A vanadium substitutional on Zr in zircon-type ZrSiO₄ (1 in every 8 substituted) was studied in HSE06, where its lattice parameter a equals 6.582 angstrom, its c-axis length equals 5.934 angstrom, its average of the 8 shortest interatomic distances from the doping site equals 2.104 angstrom and its change in average atomic volume equals -1.591 %.

The As_Zn defect (site 1 of 2) in alpha-zinc orthovanadate (1 in every 6 substituted) was studied in r2SCAN, where its lattice parameter a equals 6.183 angstrom, its cell length b equals 11.61 angstrom, its c-axis length equals 8.394 angstrom, its average of the 6 shortest interatomic distances from the doping site equals 2.209 angstrom and its change in average atomic volume equals 4.564 %.

Within r2SCAN+D3(BJ), the Cd_Bi defect (site 2 of 3) in nevskite (bismuth monoselenide) (1 in every 18 substituted) is found to have a lattice parameter a of 4.174 angstrom, a c-axis length of 23.45 angstrom, an average of the 6 shortest interatomic distances from the doping site of 2.881 angstrom and a change in average atomic volume of -1.599 %.

The Lu_Y defect (16-fold site) in YNi₃ (C2/m, no. 12) (1 in every 9 substituted) was studied in r2SCAN, where its lattice parameter a equals 8.532 angstrom, its cell length b equals 4.925 angstrom, its c-axis length equals 8.516 angstrom, its average of the 16 shortest interatomic distances from the doping site equals 2.965 angstrom and its change in average atomic volume equals -0.443 %.

Within r2SCAN, the S_Br defect (5-fold site) in K₂NiBr₅ (P4/mmm, no. 123) (1 in every 20 substituted) (remark: doubtful) is found to have a lattice parameter a of 7.129 angstrom and a c-axis length of 5.046 angstrom.

MoVSe4 (Pm) was studied in r2SCAN+D3(BJ), where its lattice parameter a equals 5.762 angstrom, its cell length b equals 3.311 angstrom, its c-axis length equals 6.567 angstrom, its calculated density equals 6.420 g/cm^3, its average nearest-neighbour interatomic distance equals 2.485 angstrom and its β (conventional cell) equals 107.2 deg.

Within r2SCAN, the F_O defect (site 4 of 4) in Dion–Jacobson CsBiNb₂O₇ (1 in every 28 substituted) is found to have a lattice parameter a of 11.54 angstrom, a cell length b of 5.445 angstrom, a c-axis length of 5.529 angstrom, an average of the 2 shortest interatomic distances from the doping site of 2.137 angstrom and a change in average atomic volume of 1.129 %.

Fr₃HCl₂ (P3̄m1, no. 164) was studied in r2SCAN, where its lattice parameter a equals 4.906 angstrom and its c-axis length equals 12.14 angstrom.

Within PBEsol, NpIr₂Si₂ (P4/nmm, no. 129) (remark: not the ground state) is found to have a lattice parameter a of 4.081 angstrom and a c-axis length of 9.812 angstrom.

The Ti_Zr defect (8-fold site) in Zr₅Pb₃ (P6₃/mcm, no. 193) (1 in every 20 substituted) was studied in r2SCAN, where its lattice parameter a equals 8.601 angstrom, its c-axis length equals 5.846 angstrom, its average of the 8 shortest interatomic distances from the doping site equals 2.957 angstrom and its change in average atomic volume equals -0.916 %.

Within r2SCAN, the Fe_Si defect in alpha-cristobalite silica (P4₁2₁2, no. 92) (doped with 6.25% iron) is found to have a lattice parameter a of 4.972 angstrom, a c-axis length of 6.996 angstrom, an average of the 4 shortest interatomic distances from the doping site of 1.769 angstrom and a change in average atomic volume of 0.492 %.

LiFeAl₂O₆ (C2/m, no. 12) was studied in HSE06 (remark: not the ground state), where its lattice parameter a equals 4.824 angstrom, its cell length b equals 8.385 angstrom, its c-axis length equals 5.410 angstrom, its calculated density equals 3.475 g/cm^3, its average nearest-neighbour interatomic distance equals 1.882 angstrom and its β (conventional cell) equals 111.7 deg.

Pt substituting for Ag in La6AuAg (C2/m) (1 in 4) was studied in PBEsol, where its lattice parameter a equals 7.473 angstrom, its cell length b equals 7.514 angstrom, its c-axis length equals 9.123 angstrom, its average of the 8 shortest interatomic distances from the doping site equals 3.079 angstrom and its change in average atomic volume equals -0.737 %.

Within r2SCAN+rVV10, Al substituting for Ge (site 2 of 3) in Ge3Sb2SeTe5 (P1) (1 in 9) is found to have a lattice parameter a of 4.144 angstrom, a cell length b of 4.145 angstrom, a c-axis length of 21.24 angstrom, an average of the 3 shortest interatomic distances from the doping site of 2.721 angstrom and a change in average atomic volume of -0.695 %.

As measured, CeTiGe (I4/mmm) has a = 4.149, c = 15.909 Å (polycrystal, X-ray powder diffraction). Within PBEsol, CeTiGe (I4/mmm) is found to have a lattice parameter a of 3.983 angstrom, a c-axis length of 15.75 angstrom, a calculated density of 6.927 g/cm^3, an average nearest-neighbour interatomic distance of 2.798 angstrom and a smallest interatomic separation of 2.704 angstrom.

The Sb_Si defect in YSiO (R3̄m, no. 166) (1 in every 14 substituted) was studied in r2SCAN, where its lattice parameter a equals 3.788 angstrom, its c-axis length equals 25.24 angstrom, its average of the 3 shortest interatomic distances from the doping site equals 2.590 angstrom and its change in average atomic volume equals 1.251 %.

The Li_Mn defect in CsMnAs (P4/nmm, no. 129) (1 in every 8 substituted) was studied in PBEsol (remark: doubtful: the cell's symmetry or starting geometry may have kept it from a lower structure), where its lattice parameter a equals 4.176 angstrom, its c-axis length equals 12.03 angstrom and its change in average atomic volume equals 0.791 %.

Within r2SCAN, Hf2ZnC (Cmcm) is found to have a lattice parameter a of 3.257 angstrom, a cell length b of 17.09 angstrom, a c-axis length of 4.493 angstrom, a calculated density of 11.54 g/cm^3, an average nearest-neighbour interatomic distance of 2.344 angstrom and a smallest interatomic separation of 2.244 angstrom.

Within r2SCAN, TiMnRhSn (F4̄3m, no. 216) (remark: doubtful: the cells may be in different spin or electronic states, so their differences needn't come from the stated change) is found to have a lattice parameter a of 6.173 angstrom.

Within HSE06, CsCuS (Cmcm, no. 63) is found to have a lattice parameter a of 5.363 angstrom, a cell length b of 14.95 angstrom and a c-axis length of 5.195 angstrom.

Within r2SCAN, HfCo₆Ge₄Si₂ (P312, no. 149) is found to have a lattice parameter a of 4.958 angstrom and a c-axis length of 7.594 angstrom.

In3B2P2As3 (Cm) was studied in r2SCAN, where its lattice parameter a equals 20.72 angstrom, its cell length b equals 3.817 angstrom and its c-axis length equals 5.387 angstrom.

Within r2SCAN, CaPt₇Bi₂P₂ (I4/mmm, no. 139) is found to have a lattice parameter a of 3.986 angstrom and a c-axis length of 29.38 angstrom.

Within r2SCAN, AgCuIn₄ (Cccm, no. 66) is found to have a lattice parameter a of 5.427 angstrom, a cell length b of 9.528 angstrom and a c-axis length of 9.701 angstrom.

Within r2SCAN, the Ti_Ta defect in Ta₂V₃Rh (P6₃/mmc, no. 194) (1 in every 12 substituted) is found to have a lattice parameter a of 4.984 angstrom, a c-axis length of 8.339 angstrom, an average of the 16 shortest interatomic distances from the doping site of 2.973 angstrom and a change in average atomic volume of -0.133 %.

Within r2SCAN, the Zr_Hf defect (site 1 of 3) in Hf₅N₄ (R3̄m, no. 166) (1 in every 20 substituted) is found to have a lattice parameter a of 3.190 angstrom, a c-axis length of 39.46 angstrom, an average of the 6 shortest interatomic distances from the doping site of 2.298 angstrom and a change in average atomic volume of 0.186 %.

Within r2SCAN, the Fe_Ni defect (4-fold site) in Ca₂Ni₃ZnSi₄ (C222, no. 21) (1 in every 9 substituted) is found to have a lattice parameter a of 5.632 angstrom, a cell length b of 5.638 angstrom, a c-axis length of 9.791 angstrom, an average of the 4 shortest interatomic distances from the doping site of 2.448 angstrom and a change in average atomic volume of 0.685 %.

The Ag_Ir defect (11-fold site) in Sc₂Hf₂Ir₃ (R3̄m, no. 166) (1 in every 21 substituted) was studied in r2SCAN, where its lattice parameter a equals 4.545 angstrom, its c-axis length equals 22.47 angstrom, its average of the 11 shortest interatomic distances from the doping site equals 2.960 angstrom and its change in average atomic volume equals 0.771 %.

Within HSE06, Nb₂FePtSn₂ (I4̄2d, no. 122) is found to have a lattice parameter a of 6.084 angstrom, a c-axis length of 12.05 angstrom, a calculated density of 10.04 g/cm^3, an average nearest-neighbour interatomic distance of 2.588 angstrom and a mean bond length at the Pt site for 8-fold coordination of 2.679 angstrom.

Within r2SCAN, the Ag_Au defect (next to 4 Al, 1 Au and 5 Mn) in Mn₂Au₃Al (P4mm, no. 99) (1 in every 12 substituted) is found to have a lattice parameter a of 3.425 angstrom, a c-axis length of 8.459 angstrom, an average of the 10 shortest interatomic distances from the doping site of 2.830 angstrom and a change in average atomic volume of 0.063 %.

Na2MnSnBr6 (R3) was studied in r2SCAN, where its lattice parameter a equals 7.258 angstrom and its c-axis length equals 19.63 angstrom.

Within r2SCAN, ordered Hf₀.₅Zr₀.₅NbN₂ (P3m1, no. 156) is found to have a lattice parameter a of 3.063 angstrom, a c-axis length of 11.04 angstrom, a calculated density of 9.467 g/cm^3, an average nearest-neighbour interatomic distance of 2.220 angstrom and a smallest interatomic separation of 2.205 angstrom.